DFT-LDA run on Mg₃MoN₄ (space group Pmn2₁), As_N (site 3 of 3), on 1 of 16 sublattice sites finished: calculated widest band gap in the vicinity of the Fermi level = 2.036 eV, calculated E_gap (HOMO-LUMO) = 2.036 eV
HSE06 hybrid DFT run on KTaO3 (space group Pm-3m), As substituting for Ta, 12.5% As finished: calculated widest band gap in the vicinity of the Fermi level = 3.167 eV, calculated E_gap (HOMO-LUMO) = 3.167 eV; vs experimental value: undoped KTaO3 (Pm-3m): band gap 3.55 eV (295 K, spectroscopic ellipsometry)
DD-r2SCANH run on Cd3HgSe4 (space group Pmc21) finished: calculated widest band gap in the vicinity of the Fermi level = 1.318 eV, calculated E_gap (HOMO-LUMO) = 1.318 eV
HSE06 hybrid DFT run on InGaAl2P4 (space group P2221), Sn substituting for Ga, 1 in 4 finished: calculated widest band gap in the vicinity of the Fermi level = 1.963 eV, calculated E_gap (HOMO-LUMO) = 0.000 eV
HSE06 hybrid DFT run on ordered In₀.₁Al₀.₉Sb (space group P1), neutral V_Al (site 9 of 9), 40 atoms/cell finished: calculated widest band gap in the vicinity of the Fermi level = 1.094 eV, calculated E_gap (HOMO-LUMO) = 0.000 eV
DD-r2SCANH run on BaSrBiAt (space group R3m), Ca_Sr, on 1 of 7 sublattice sites finished: calculated widest band gap in the vicinity of the Fermi level = 1.920 eV, calculated E_gap (HOMO-LUMO) = 1.920 eV
HSE06 hybrid DFT run on La₃VAlS₇ (space group P6₃), neutral Vac_La, 24 atoms/cell (remark: not the ground state) finished: calculated widest band gap in the vicinity of the Fermi level = 0.917 eV, calculated E_gap (HOMO-LUMO) = 0.917 eV, M_tot per cell = 3 Bohr magnetons, largest single-site spin moment (m_max) = 1.758 Bohr magnetons
MS-PBEl run on Ba₂Nb₂O₇ (space group C2/m) finished: calculated widest band gap in the vicinity of the Fermi level = 4.764 eV, calculated E_gap (HOMO-LUMO) = 4.764 eV
PBEsol+U run on SrGa4O7 (space group C2/c), Ti substituting for Ga (site 1 of 2), 1 in 8 finished: calculated widest band gap in the vicinity of the Fermi level = 2.764 eV, calculated E_gap (HOMO-LUMO) = 0.219 eV
r2SCAN+rVV10 run on CuSn₂GaO₄ (space group C2/m), S_O (next to 1 Ga and 3 Sn), on 1 of 16 sublattice sites finished: calculated widest band gap in the vicinity of the Fermi level = 1.203 eV, calculated E_gap (HOMO-LUMO) = 1.203 eV
DD-RSH-CAM run on ivsite (Na₃HS₂O₈) finished: calculated widest band gap in the vicinity of the Fermi level = 10.84 eV, calculated E_gap (HOMO-LUMO) = 10.84 eV
DD-RSH-CAM run on magnesium indium selenide (space group I-42m), S_Se, x_S = 3.12% (remark: doubtful: the k-mesh, or the interpolation on it, may be too coarse) finished: calculated widest band gap in the vicinity of the Fermi level = 2.456 eV, calculated E_gap (HOMO-LUMO) = 2.456 eV
r2SCAN meta-GGA run on KSO₄ (space group P-1), P_O (site 4 of 4), on 1 of 16 sublattice sites finished: calculated widest band gap in the vicinity of the Fermi level = 1.912 eV, calculated E_gap (HOMO-LUMO) = 1.912 eV
N12 run on kesterite Cu2ZnSnSe4 (space group I-4) finished: calculated widest band gap in the vicinity of the Fermi level = 0.436 eV, calculated E_gap (HOMO-LUMO) = 0.042 eV; vs experimental value: band gap 1.0 eV (tetragonal)
HISS run on ordered Cd₀.₄Zn₀.₆S (space group Cm), neutral V_Cd (site 1 of 2), 30 atoms/cell finished: calculated widest band gap in the vicinity of the Fermi level = 2.378 eV, calculated E_gap (HOMO-LUMO) = 0.307 eV, M_tot per cell = 2 Bohr magnetons, largest single-site spin moment (m_max) = 0.514 Bohr magnetons
DFT (PBEsol) run on ordered Sr₀.₅Ca₀.₅UO₄ (space group P2/m), N_O (site 2 of 4), on 1 of 16 sublattice sites finished: calculated widest band gap in the vicinity of the Fermi level = 1.403 eV, calculated E_gap (HOMO-LUMO) = 0.039 eV
DFT-LDA run on AlHfNbO₆ (space group P4₂nm), neutral V_Nb, 36 atoms/cell (remark: doubtful) finished: calculated widest band gap in the vicinity of the Fermi level = 1.632 eV
HSE06 hybrid DFT run on ordered KLiSe₀.₅Te₀.₅ (space group P4mm), neutral Te_Se, 48 atoms/cell finished: calculated widest band gap in the vicinity of the Fermi level = 3.279 eV, calculated E_gap (HOMO-LUMO) = 3.279 eV
HSE06 hybrid DFT run on Hg₅ZnS₃Se₃ (space group P3m1) finished: calculated widest band gap in the vicinity of the Fermi level = 0.282 eV, calculated E_gap (HOMO-LUMO) = 0.282 eV
HISS run on NaCdSbS3 (space group C2/c), neutral S vacancy (4-fold site), 24-atom cell finished: calculated widest band gap in the vicinity of the Fermi level = 1.928 eV, calculated E_gap (HOMO-LUMO) = 1.928 eV
optB86b-vdW run on zincblende aluminum monophosphide (space group F-43m) finished: calculated widest band gap in the vicinity of the Fermi level = 1.611 eV, calculated E_gap (HOMO-LUMO) = 1.611 eV; vs experimental value: band gap 2.41 eV (adamantine, 300 K)
DSH run on RbCu₂VS₄ (space group Ama2) finished: calculated widest band gap in the vicinity of the Fermi level = 3.345 eV, calculated E_gap (HOMO-LUMO) = 3.345 eV; vs experimental value: band gap 1.45 eV (optical measurement)
DFT-LDA run on HfSnPt₂S₈ (space group P1), neutral S_Pt (site 2 of 2), 24 atoms/cell finished: calculated widest band gap in the vicinity of the Fermi level = 0.643 eV, calculated E_gap (HOMO-LUMO) = 0.643 eV
HISS run on Rb₃ZnH₅ (space group I4/mcm) finished: calculated widest band gap in the vicinity of the Fermi level = 4.764 eV, calculated E_gap (HOMO-LUMO) = 4.764 eV
HSE06 hybrid DFT run on YTlSSe (space group P6₃mc) finished: calculated widest band gap in the vicinity of the Fermi level = 1.926 eV, calculated E_gap (HOMO-LUMO) = 1.926 eV
rev-vdW-DF2 run on Cs₂TaOCl₅ (space group I4mm), neutral V_Cs, 36 atoms/cell finished: calculated widest band gap in the vicinity of the Fermi level = 2.808 eV, calculated E_gap (HOMO-LUMO) = 0.000 eV
DD-r2SCANH run on ordered Ga₀.₆₂₅Al₀.₃₇₅Te₀.₃₇₅Se₀.₆₂₅ (space group P3m1), In_Ga (site 4 of 5), on 1 of 15 sublattice sites finished: calculated widest band gap in the vicinity of the Fermi level = 1.549 eV, calculated E_gap (HOMO-LUMO) = 1.549 eV
HSE06+D3(BJ) run on Sn4GeS4Se6 (space group P1) finished: calculated widest band gap in the vicinity of the Fermi level = 1.039 eV, calculated E_gap (HOMO-LUMO) = 1.039 eV
HSE06 hybrid DFT run on Na₂PtTe₂ (space group Cmc2₁), I_Te (5-fold site), on 1 of 12 sublattice sites finished: calculated widest band gap in the vicinity of the Fermi level = 1.229 eV, calculated E_gap (HOMO-LUMO) = 0.000 eV
HSE06 hybrid DFT run on MgMn₂P₂O₈F₂ (space group P1) finished: calculated widest band gap in the vicinity of the Fermi level = 3.359 eV, calculated E_gap (HOMO-LUMO) = 3.359 eV, largest single-site spin moment (m_max) = 3.467 Bohr magnetons
PBEsol+D3(BJ) run on ZnGa2SSe3 (space group P1), Hg substituting for Zn, 1 in 5 finished: calculated widest band gap in the vicinity of the Fermi level = 1.615 eV, calculated E_gap (HOMO-LUMO) = 1.615 eV
r2SCAN+rVV10 run on mercuric cyanamide (space group P2₁/c), Bi_Hg, on 1 of 8 sublattice sites (remark: doubtful) finished: calculated widest band gap in the vicinity of the Fermi level = 0.882 eV